With r²SCAN, with independent particles, we obtain for MgSb (P4/nmm, no. 129) an imaginary refractive index k of the film at 248 nm of 2.75 and a 248 nm refractive index (RI) of the film of 1.30. Calculations on BaSiP2 (I-42d) (temperature: 300) with DFT-r2SCAN yield a lattice thermal conductivity along the most conductive direction at 300 K (BTE, r2SCAN) of 3.30 W/m·K, an isotropic average of the lattice thermal conductivity tensor at 300 K without isotopic disorder (phonon Boltzmann equation, r2SCAN meta-GGA) of 2.88 W/m·K, a Γ_4ph/Γ_total of heat-carrying phonons at 300 K (r2SCAN, BTE) of 10.5 %, a Λ at κ_cum/κL = 0.5 (r2SCAN phonon BTE, 300 K) of 49.5 nm, a lattice contribution to the thermal conductivity along a at 300 K (Boltzmann transport, r2SCAN functional) of 3.30 W/m·K and a BTE-calculated b-direction phonon thermal conductivity κph at 300 K in r2SCAN of 3.30 W/m·K. Calculations on Ba4N4U (C2, no. 5) with DFT-r2SCAN yield a bulk modulus K of 39 GPa. With DFT-r2SCAN, we obtain for Ge2Hf5Sb2 (Cmce, no. 64) an average volume per atom of 21 A^3/atom. Calculations on MgB4 (magnesium tetraboride) (Pnma, no. 62) (temperature: 300, mass of: Mg, mass: 6.0) with Boltzmann equation in r²SCAN, with Mg's mass set to 6 yield a share of κ_lat due to interband phonon tunnelling at 300 K (r2SCAN, Boltzmann equation, mass substitution on one element) of 2.45 %, a relative weight of four-phonon processes in the scattering of heat-conducting phonons at 300 K after changing the mass of one atomic species (r2SCAN Boltzmann transport) of 9.1 %, a Λ50 at 300 K (phonon BTE, r2SCAN, mass of one element changed) of 98.5 nm, a r2SCAN phonon thermal conductivity in the a direction at 300 K from Boltzmann transport theory with one element's mass artificially altered of 24.77 W/m·K, a b-axis lattice thermal conductivity at 300 K (BTE, r2SCAN) with the atomic mass of one element changed of 37.00 W/m·K and a κph ∥ c (300 K, phonon BTE, DFT-r2SCAN, modified mass for one element) of 26.22 W/m·K. Calculations on GaO3Si (P-31m, no. 162) with r²SCANh yield a computed direct band gap of 5.46 eV, a computed Eg (with SOC) of 5.47 eV, a theoretical density of 4.27 g/cm³ and an E_compound − E_competing phases of 56 meV atom⁻¹. With r²SCAN, harmonic, we obtain for AlN3Sc4 (P63/mmc, no. 194) a r²SCAN maximum phonon frequency ω_max of 606 1/cm, a r2SCAN minimum phonon frequency ω_min over cell-doubling modes (< 0 if imaginary) of 34 1/cm, a band-edge frequency ratio f_upper/f_lower of the first phononic bandgap calculated with r2SCAN (1 if no gap exists) of 1 and a harmonic vibrational heat capacity per unit volume at 298 K calculated with r2SCAN of 2.381 MJ/(m³·K). With r²SCANh, we obtain for AlCuSe4Sn (I-4, no. 82) a net magnetic moment μ of 0.0 μB per atom. With r²SCAN+rVV10, we obtain for MoTeS (P-3m1) an E_f of -0.6 eV atom⁻¹. Calculations on the (100) face of A15 trimolybdenum silicide (Pm-3n, no. 223) with DFT-r2SCAN yield an E_vac − EF of 4.4 eV. Calculations on CSiTa3 (Cmcm, no. 63) with r²SCAN, intrinsic part, bands filled at 300 K yield a SHC for spin along the spin-current direction (r2SCAN) of 39 ħ/e S/cm and a σSH (r2SCAN) of -479 ħ/e S/cm. With r²SCAN+rVV10, we obtain for SrLaBi (I4/mmm) a red-green coordinate a* minus yellow-blue coordinate b* of 5.2. Calculations on AlCuIn4Se8 (P-42m, no. 111) with DFT-HSE06 yield a computed electronic band gap of 1.3 eV. With DFT-HSE06, we obtain for CaSmAlO4 (I4mm) (remark: 4f levels left out) a computed electronic band gap of 4.8 eV. With DFT-r2SCAN, we obtain for Ge4ScZr (Amm2, no. 38) an average volume per atom of 18 A^3/atom. Calculations on the (101) surface of PrCoGe3 (I4mm) (no spin) with DFT-r2SCAN yield a surface energy per unit area of 1.2 J m-2. With DFT-r2SCAN, we obtain for Ag3Ba3Zn (C2/m, no. 12) a phonon-limited resistivity at 300 K along the most conductive direction (r2SCAN) of 55.08 μΩ cm. Calculations on CoPtSn4 (P4/mmm, no. 123) with DFT-r2SCAN yield an average volume per atom of 21 A^3/atom. With r²SCAN+U, we obtain for K5NaNi5(P2O7)4 (P1) a bulk modulus K of 53 GPa. With DFT-r2SCAN, we obtain for GdAlO3 perovskite (Pnma) (temperature: 300, grain: 20) a Γ_4ph/Γ_total of heat-carrying phonons at 300 K (r2SCAN, BTE) of 4.6 % and a Λ at κ_cum/κL = 0.5 (r2SCAN phonon BTE, 300 K) of 81.7 nm. With HSE06 with spin-orbit coupling where it matters, at 300 K, we obtain for MgSb2Sn (I-42d, no. 122) an n-type DOS effective mass md* at the HSE06 level of 0.08 mₑ. Calculations on Ga4Mg7Sr3 (Immm, no. 71) with phonons alone in r²SCAN, at 300 K yield a r2SCAN electron mean free path at 300 K of 5.9 nm. Calculations on B6Co12Pa (R-3m, no. 166) with r²SCAN, with independent particles yield an imaginary refractive index k of the film at 193 nm of 2.12 and a 193 nm refractive index (RI) of the film of 1.89. Calculations on rock salt yttrium mononitride with DFT-r2SCAN yield a theoretical density of 5.83 g/cm³, an E_compound − E_competing phases of -334 meV atom⁻¹ and a cohesive energy (E_coh) of 6.41 eV atom⁻¹. When it is measured, the density is 5.9 g/cm³ (cubic, theoretical density) and the cohesive energy is 1197 kJ/mol (heats of formation). Calculations on SbSiTe3 (R-3, no. 148) with r²SCAN+rVV10 yield a theoretical density of 5.46 g/cm³, an E_compound − E_competing phases of -25 meV atom⁻¹ and a cohesive energy (E_coh) of 3.16 eV atom⁻¹. Calculations on B2AsP (I-42d) with r²SCAN+rVV10 yield an E_f of -0.3 eV atom⁻¹. Calculations on karrooite (MgTi2O5) (Cmcm) with r²SCAN+U yield an E_f of -3.3 eV atom⁻¹. Experimentally, MgTi2O5 (Cmcm) has a formation enthalpy of -2509 kJ/mol (298 K, NIST-JANAF thermochemical tables). Calculations on Ca3CdO4 (Cmmm, no. 65) with strained cells' levels (r²SCAN, without spin-orbit coupling) yield an electron DP constant of 4.4 eV. With DFT-HSE06, we obtain for AlGa2N3 (Imm2, no. 44) a computed direct band gap of 3.77 eV, a computed Eg (with SOC) of 3.77 eV, a theoretical density of 5.23 g/cm³ and an E_compound − E_competing phases of 15 meV atom⁻¹. Measurements on AlGa2N3 (alloy, P63mc) find a band gap of 4.09 eV (film, photoluminescence peak). Calculations on antiperovskite InNTi3 with Meep, on r²SCAN yield a WGP ER (λ = 365 nm) of 25.8 dB and a wire-grid polarizer transmittance at 365 nm of 66 %. With a calculation of effective masses (r²SCAN on HSE06's structure, without spin-orbit coupling), we obtain for Hf3O8Sn (P1, no. 1) an energy separation between the CBM and the opposite-spin conduction band edge of 0.00 eV, an energy of the next band above the CBM at the same k-point, relative to the CBM of 1.03 eV, a smallest separation ΔE_min to the next band for near-edge hole states of 0.06 eV, a hole effective mass in the lightest direction of 1.44 mₑ, a hole effective mass in the heaviest direction of 21.72 mₑ and an absolute VBM offset between spin channels of 0.00 eV. Calculations on ordered Mg0.8Zn0.2Se (R3m, no. 160) with Boltzmann equation in r²SCAN yield a r2SCAN BTE coherent share of κ_lat at 300 K of 0.93 %, a κL,max/κL,min at 300 K (r2SCAN, BTE) of 1.41, a r2SCAN BTE phonon thermal conductivity κph in the direction of poorest heat conduction at 300 K of 10.90 W/m·K and an average phonon linewidth-to-frequency ratio at 300 K from the Boltzmann transport equation with r2SCAN of 0.80 %.